DFT results

compound & space group & case & functional & remark & V/N [Å³/atom] & expt. \\
\hline
t-hafnium oxide & - & - & DFT-PBEsol & - & 10.9 & HfO2 (P21/c): volume = 11.53 Å³/atom (diffraction) \\
LiMnAs & P4/nmm & +0.5% biaxial strain in the (001) plane & PET-OMat-S (machine-learned potential) & - & 15.8 & unstrained LiMnAs (P4/nmm): volume = 18.72 Å³/atom (diffraction) \\
HfSnO$_4$ & Cmmm & - & rSCAN & - & 12.2 & - \\
GeSi$_2$ & P-3m1 & - & DFT (LDA) & - & 20.5 & - \\
TaSbO5 & I4mm & at 20 GPa & SevenNet-l3i5 (machine-learned potential) & - & 15.7 & - \\
MgZn$_5$O$_6$ & P3m1 & - & DFT-PBE & - & 12.3 & - \\
Na$_2$CrFeF$_6$ & C2/m & - & CHGNet 0.3.0 (machine-learned potential) & - & 12.4 & - \\
B1 lead sulfide & - & +2.4% uniaxial strain along [001] & revPBE & - & 28.4 & unstrained PbS (Fm-3m): volume = 26.15 Å³/atom (diffraction) \\
α-quartz silica & - & +0.5% biaxial strain in the (0001) plane & PET-OMAD-S+D3(BJ) (machine-learned potential) & - & 12.5 & unstrained SiO2 (P3221): volume = 12.54 Å³/atom (diffraction) \\
Nb$_2$C (diniobium carbide) & Pnma & +1.5% biaxial strain in the (001) plane & DFT-PBEsol & - & 14.0 & - \\
Zn$_4$CI$_4$ & I4/mmm & - & PET-MAD-S 1.6 (machine-learned potential) & - & 22.8 & - \\
Li$_8$SnO$_6$ (octalithium stannate) & R-3 & +1% biaxial strain in the (10-10) plane & PET-OMat-S (machine-learned potential) & - & 9.1 & unstrained Li8SnO6 (R-3): volume = 8.77 Å³/atom (diffraction) \\
CSi$_7$ & Amm2 & +1.2% biaxial strain in the (100) plane & DFT (r2SCAN) & - & 17.7 & - \\
columbite titanium dioxide & - & - & PET-OMAD-S (machine-learned potential) & - & 10.1 & TiO2 (P42/mnm): volume = 10.40 Å³/atom (diffraction) \\
Hf$_3$Pd$_2$Si$_3$ & Cmcm & - & SevenNet-0 (machine-learned potential) & - & 16.8 & - \\
Sc$_3$SbTe$_6$ & R3m & - & PBE+D3(BJ) & - & 29.2 & - \\
Ta$_2$Cr$_3$CN$_4$ & Amm2 & - & DFT-PBEsol & - & 9.1 & - \\
zinc blende silver iodide & - & +3% biaxial strain in the (001) plane & DFT (r2SCAN) & - & 35.8 & unstrained AgI (F-43m): volume = 34.31 Å³/atom (diffraction) \\
GaP (gallium phosphide) & R-3m & - & DFT-PBE & - & 21.4 & GaP (F-43m): volume = 20.24 Å³/atom (diffraction) \\
Hf3ScN4 & Pm-3m & - & DFT (r2SCAN) & - & 11.4 & - \\
BN (boron nitride) & P-6m2 & - & vdW-DF & - & 9.5 & BN (F-43m): volume = 5.91 Å³/atom (diffraction) \\
tetragonal silver indium sulfide & - & - & DFT-PBE & - & 25.2 & volume = 24.16 Å³/atom (diffraction) \\
PtS$_2$ (platinum disulfide) & P-3m1 & - & r2SCAN+rVV10 & doubtful: it relaxed to a cell whose proportions differ from the given one's by over 8% & 18.7 & volume = 18.26 Å³/atom (diffraction) \\
Ta$_2$O$_5$ (tantalum pentoxide) & Pmm2 & -1.5% uniaxial strain along [010] & PET-MAD-S 1.6 (machine-learned potential) & - & 12.3 & unstrained Ta2O5 (Pmmm): volume = 12.73 Å³/atom (diffraction) \\
B2 ZrRu & Pm-3m & +2.4% biaxial strain in the (001) plane & PET-OMAD-S (machine-learned potential) & - & 17.4 & unstrained ZrRu (Pm-3m): volume = 17.21 Å³/atom (diffraction) \\
InBP$_2$ & R3m & - & DFT (r2SCAN) & - & 18.3 & - \\
AuBr & P42/ncm & - & MACE-MPA-0+D3(BJ) (machine-learned potential) & - & 27.5 & volume = 28.02 Å³/atom (diffraction) \\
MgZnO$_2$ & P3m1 & +0.5% biaxial strain in the (0001) plane & DFT-PBE & - & 12.3 & - \\
FeB-type titanium monosilicide & - & +1.6% uniaxial strain along [001] & MACE-MPA-0 (machine-learned potential) & - & 14.8 & - \\
α′-Ag$_3$In & Pm-3m & +0.8% biaxial strain in the (111) plane & PBE+D3(BJ) & - & 18.1 & unstrained Ag3In (Pm-3m): volume = 17.79 Å³/atom (diffraction) \\
Cd$_2$SeTe & P-4m2 & -1.6% biaxial strain in the (001) plane & PBE+SOC & - & 32.2 & - \\
NbWC$_2$ & R-3m & - & PET-MAD-S 1.6 (machine-learned potential) & - & 10.8 & - \\